Computed values

Within LDA+SOC, Mo<sub>2</sub>C (Pnnm, No. 58) is found to have a density of electronic states g(E) within roughly 0.2 eV on either side of the Fermi level of 0.579 states/eV per atom.

Within BEEF-vdW, Ti<sub>2</sub>SSe<sub>3</sub> (Pm, No. 6) (+3% uniaxial strain along [100]) is found to have a density of electronic states g(E) within roughly 0.2 eV on either side of the Fermi level of 0.252 states/eV per atom, an elastic strain energy of 0.367 meV per atom and a uniaxial stress (tension positive) of 0.321 GPa.

Within r2SCAN, Ge<sub>5</sub>Sn<sub>3</sub> (R3m, No. 160) is found to have a density of electronic states g(E) within roughly 0.2 eV on either side of the Fermi level of 0.044 states/eV per atom.

Rh<sub>3</sub>Cu (P4/mmm, No. 123) was studied in r2SCAN, where its density of electronic states g(E) within roughly 0.2 eV on either side of the Fermi level equals 0.988 states/eV per atom, its mean carrier speed at the Fermi energy equals 3.991 10⁵ m/s, its intraband plasma frequency ω<sub>p</sub> (isotropic average) equals 6.498 eV, its Drude ħω_p (ab-plane component) equals 6.887 eV, its unscreened plasma frequency along c equals 5.639 eV and its direction-averaged resistivity scaling figure of merit (ρ<sub>0λ</sub>) equals 6.296 10⁻¹⁶ Ω m².

Ga<sub>3</sub>B<sub>2</sub>NAs<sub>4</sub> (R3m, No. 160) was studied in SOGGA, where its density of electronic states g(E) within roughly 0.2 eV on either side of the Fermi level equals 0.090 states/eV per atom.

NiSe (R-3m) (on the lattice of NiTe) was studied in BEEF-vdW, where its density of electronic states g(E) within roughly 0.2 eV on either side of the Fermi level equals 1.034 states/eV per atom and its mean carrier speed at the Fermi energy equals 2.958 10⁵ m/s.

Within LDA, In<sub>2</sub>GaBi<sub>3</sub> (I-4m2, No. 119) is found to have a density of electronic states g(E) within roughly 0.2 eV on either side of the Fermi level of 0.098 states/eV per atom.

Fe2BC (Amm2) was studied in AM05+SOC, where its density of electronic states g(E) within roughly 0.2 eV on either side of the Fermi level equals 0.863 states/eV per atom, its largest single-site spin moment (m<sub>max</sub>) equals 1.967 μB and its largest orbital moment magnitude on any atom equals 0.027 μB.

WO<sub>2</sub> (C2/c, No. 15) was studied in optPBE-vdW, where its density of electronic states g(E) within roughly 0.2 eV on either side of the Fermi level equals 0.364 states/eV per atom.

Within optB86b-vdW+SOC, Nb<sub>2</sub>AlSb<sub>3</sub> (P-4m2, No. 115) is found to have a density of electronic states g(E) within roughly 0.2 eV on either side of the Fermi level of 0.251 states/eV per atom.

CoNi<sub>8</sub> (I4/mmm, No. 139) was studied in HISS, where its density of electronic states g(E) within roughly 0.2 eV on either side of the Fermi level equals 0.211 states/eV per atom, its electron spin polarization in an energy window around E<sub>F</sub> equals 5.21 % and its largest single-site spin moment (m<sub>max</sub>) equals 2.320 μB.

Ti<sub>4</sub>TaCo<sub>3</sub> (P4/mmm, No. 123) (+1.6% uniaxial strain along [110]) was studied in r2SCAN, where its density of electronic states g(E) within roughly 0.2 eV on either side of the Fermi level equals 0.959 states/eV per atom, its elastic strain energy equals 1.594 meV per atom and its uniaxial stress (tension positive) equals 2.480 GPa.

Within LDA, tetragonal CsZn4BiAs2 (P4/mmm) is found to have a density of electronic states g(E) within roughly 0.2 eV on either side of the Fermi level of 0.128 states/eV per atom.

NbAu<sub>2</sub> (I4/mmm, No. 139) was studied in LDA, where its density of electronic states g(E) within roughly 0.2 eV on either side of the Fermi level equals 0.714 states/eV per atom and its mean carrier speed at the Fermi energy equals 3.488 10⁵ m/s.

Within PBEsol, Ti2WPt (Fm-3m) (remark: doubtful) is found to have a density of electronic states g(E) within roughly 0.2 eV on either side of the Fermi level of 0.298 states/eV per atom.

Within HISS, YZnIn<sub>2</sub> (P4/mmm, No. 123) is found to have a density of electronic states g(E) within roughly 0.2 eV on either side of the Fermi level of 0.233 states/eV per atom and a mean carrier speed at the Fermi energy of 10.72 10⁵ m/s.

Within OFR2, rock-salt ZrN (-1.6% biaxial strain in the (110) plane) is found to have a density of electronic states g(E) within roughly 0.2 eV on either side of the Fermi level of 0.323 states/eV per atom, a mean carrier speed at the Fermi energy of 10.21 10⁵ m/s, an elastic strain energy of 9.616 meV per atom and a half-trace of the in-plane stress tensor (compression negative) of -8.387 GPa.

LuScIn (P4/nmm, No. 129) (on the lattice of LaScIn) was studied in vdW-DF-cx, where its density of electronic states g(E) within roughly 0.2 eV on either side of the Fermi level equals 1.484 states/eV per atom.

Within r2SCAN, CaMgAg (I4mm) (remark: doubtful) is found to have a density of electronic states g(E) within roughly 0.2 eV on either side of the Fermi level of 0.494 states/eV per atom.

Within PBEsol+SOC, YMnPb (P6<sub>3</sub>/mmc, No. 194) is found to have a density of electronic states g(E) within roughly 0.2 eV on either side of the Fermi level of 1.192 states/eV per atom, a largest single-site spin moment (m<sub>max</sub>) of 3.551 μB and a largest orbital moment magnitude on any atom of 0.059 μB.

ZrZnGa<sub>2</sub> (P4/mmm, No. 123) was studied in OFR2, where its density of electronic states g(E) within roughly 0.2 eV on either side of the Fermi level equals 0.232 states/eV per atom and its mean carrier speed at the Fermi energy equals 9.298 10⁵ m/s.

Within PBEsol, HgCdSn<sub>2</sub>Se<sub>4</sub> (C2/m, No. 12) is found to have a density of electronic states g(E) within roughly 0.2 eV on either side of the Fermi level of 0.290 states/eV per atom.

Within r2SCAN, ScTiP<sub>2</sub> (R-3m, No. 166) (at 10 GPa) is found to have a density of electronic states g(E) within roughly 0.2 eV on either side of the Fermi level of 0.461 states/eV per atom and a mean carrier speed at the Fermi energy of 4.845 10⁵ m/s.

CoPt<sub>4</sub> (I4/m, No. 87) was studied in TM, where its density of electronic states g(E) within roughly 0.2 eV on either side of the Fermi level equals 1.269 states/eV per atom, its electron spin polarization in an energy window around E<sub>F</sub> equals -19.12 % and its largest single-site spin moment (m<sub>max</sub>) equals 2.075 μB.

ZrVW (P4/nmm) (on the lattice of TiVW) was studied in AM05, where its density of electronic states g(E) within roughly 0.2 eV on either side of the Fermi level equals 1.099 states/eV per atom.

Within vdW-DF, TiFeCoSi (F-43m) (-0.75% biaxial strain in the (001) plane) is found to have a density of electronic states g(E) within roughly 0.2 eV on either side of the Fermi level of 0.493 states/eV per atom, a mean carrier speed at the Fermi energy of 2.171 10⁵ m/s, an electron spin polarization in an energy window around E<sub>F</sub> of 98.22 % and a largest single-site spin moment (m<sub>max</sub>) of 0.586 μB.

Within LDA (VWN), VNi2Sn (Fm-3m) (on the lattice of NbNi2Sn) is found to have a density of electronic states g(E) within roughly 0.2 eV on either side of the Fermi level of 1.333 states/eV per atom, a mean carrier speed at the Fermi energy of 1.796 10⁵ m/s, an electron spin polarization in an energy window around E<sub>F</sub> of 49.07 % and a largest single-site spin moment (m<sub>max</sub>) of 0.686 μB.

fluorite-type NiSi<sub>2</sub> (+3.6% biaxial strain in the (111) plane, other dimensions held) was studied in PBEsol, where its density of electronic states g(E) within roughly 0.2 eV on either side of the Fermi level equals 0.323 states/eV per atom, its mean carrier speed at the Fermi energy equals 6.690 10⁵ m/s, its intraband plasma frequency ω<sub>p</sub> (isotropic average) equals 5.741 eV, its Drude ħω_p (ab-plane component) equals 5.875 eV, its unscreened plasma frequency along c equals 5.463 eV and its direction-averaged resistivity scaling figure of merit (ρ<sub>0λ</sub>) equals 12.04 10⁻¹⁶ Ω m². In the lab, unstrained NiSi2 (Fm-3m) shows a plasma energy of 4.6 eV (Drude fit to optical constants). In the lab, unstrained NiSi2 (Fm-3m) shows a plasma energy of 4.6 eV.

Within MS-B86bl, monoclinic Ti2SSeTe2 (Pm) is found to have a density of electronic states g(E) within roughly 0.2 eV on either side of the Fermi level of 0.348 states/eV per atom.

SrIrGe2 (R-3m) was studied in optB86b-vdW+U, where its density of electronic states g(E) within roughly 0.2 eV on either side of the Fermi level equals 0.592 states/eV per atom and its mean carrier speed at the Fermi energy equals 4.142 10⁵ m/s.

Sc<sub>3</sub>Co (P6<sub>3</sub>/mmc, No. 194) was studied in r2SCAN, where its density of electronic states g(E) within roughly 0.2 eV on either side of the Fermi level equals 1.415 states/eV per atom.

Hf2SnSb3 (P-4m2) (+1.5% biaxial strain in the (100) plane) was studied in N12, where its density of electronic states g(E) within roughly 0.2 eV on either side of the Fermi level equals 0.347 states/eV per atom, its elastic strain energy equals 5.056 meV per atom and its half-trace of the in-plane stress tensor (compression negative) equals 2.436 GPa.